Calculated properties

formula & symmetry & case & theory & cell volume per atom [Å³ per atom] & measured \\
\hline
Cs2F5NiRb & P4/mbm & - & PBE+U & 23.1 & - \\
NbO2 & C2/m & - & MACE-MPA-0 (machine-learned potential) & 14.0 & NbO2 (I41/a): volume = 11.69 Å³/atom (diffraction) \\
Al3C4Ta2 & P63/mmc & under biaxial strain of +2% in the (11-20) plane & PBEsol & 11.4 & - \\
HfTiV2O8 & Cmm2 & -1% biaxial strain in the (010) plane & PET-OMat-S (machine-learned potential) & 10.8 & - \\
In5Ga3Te3Se5 & Cm & -2% uniaxial strain along [010] & PBE+D3(BJ) & 29.3 & - \\
Ag2MgS4Si & I-4 & - & MACE-MPA-0 (machine-learned potential) & 22.2 & - \\
α-Sr2VO4 & I4/mmm & - & PBEsol & 12.9 & volume = 13.22 Å³/atom (diffraction) \\
HfLaO6Ta & P312 & - & PBE & 14.5 & - \\
ZrSiO4 & Cmmm & - & r²SCAN & 10.3 & ZrSiO4 (I41/amd): volume = 10.97 Å³/atom (diffraction) \\
Cu2O & Pn-3m & +0.75% biaxial strain in the (001) plane & PBEsol & 12.7 & unstrained Cu2O (Pn-3m): volume = 12.97 Å³/atom (diffraction) \\
Ba2NbO6Sn & P4/mmm & 5 GPa & PBEsol & 13.6 & - \\
trigonal Te & - & - & PET-OMat-S (machine-learned potential) & 35.2 & volume = 34.00 Å³/atom (diffraction) \\